First-principles data

HfWO4 in P21, +1.2% strain applied along the [100] axis / PET-OMAD-S (machine-learned potential) / average volume per atom 10.8 Å³/atom
CuPS2 in Amm2 / PET-OMAD-S (machine-learned potential) / average volume per atom 15.4 Å³/atom
TiTa in Cmmm, -0.5% (010) biaxial strain / PET-OMAD-S (machine-learned potential) / average volume per atom 16.9 Å³/atom
Rb in Im-3m / r2SCAN / average volume per atom 94.9 Å³/atom; vs measured: volume = 88.70 Å³/atom (90 K, diffraction)
Cd5S3Se2 in R3m / vdW-DF2 / average volume per atom 29.0 Å³/atom
ZrSc5N6 in C2/m / PET-OMat-S (machine-learned potential) / minimum optical phonon frequency ω_min at the Γ point (imaginary modes negative) 197.8 1/cm
AlN, -1.5% strain applied along the [11-20] axis / PBE / minimum optical phonon frequency ω_min at the Γ point (imaginary modes negative) 232.7 1/cm / ε∞ (isotropic average) 4.531; vs measured: unstrained AlN (P63mc): electronic permittivity = 4.6
double perovskite Ba2CaTeO6, 3 GPa / r2SCAN+SOC / me* 0.49 m₀
alpha-Si3N4, -0.8% (10-10) biaxial strain / PBE+D3(BJ) / theoretical bandgap 4.50 eV; vs measured: unstrained Si3N4 (P31c): optical gap = 5.6 eV (powder, diffuse reflectance edge)
K2PtC2 in P-3m1, +3% (11-20) biaxial strain / PBEsol / strain perpendicular to the (11-20) plane -2.120 %
Ba2OS in R-3m, +2% equibiaxial strain in (0001), other strain components zero / rSCAN / theoretical bandgap 2.38 eV
Zn8S2Se3Te3 in Pm / PBEsol+D3(BJ) / theoretical bandgap 0.39 eV
ilmenite ZnSnO3 / PBEsol / average volume per atom 11.4 Å³/atom
Mn4SeTe3 in Pmm2 / vdW-DF-cx / largest local magnetic moment (spin contribution) 3.820 μ_B
HfZrTi2Ir4Si4 in Pm, +1.5% shear strain between [100] and [010] / PET-MAD-S 1.6 (machine-learned potential) / strain energy per atom 0.947 meV/atom / shear component of the stress tensor 1.387 GPa
IrNi5Cu2Al8 in Cmmm, -2.4% uniaxial strain along [100] / PBEsol / lattice parameter a 5.688 Å / b-axis length 8.294 Å / unit-cell parameter c 8.280 Å / D_calc 7.046 g/cm^3 / nearest-neighbor distance averaged over all atoms 2.493 Å / shortest bond length from Ni to its first coordination sphere 2.459 Å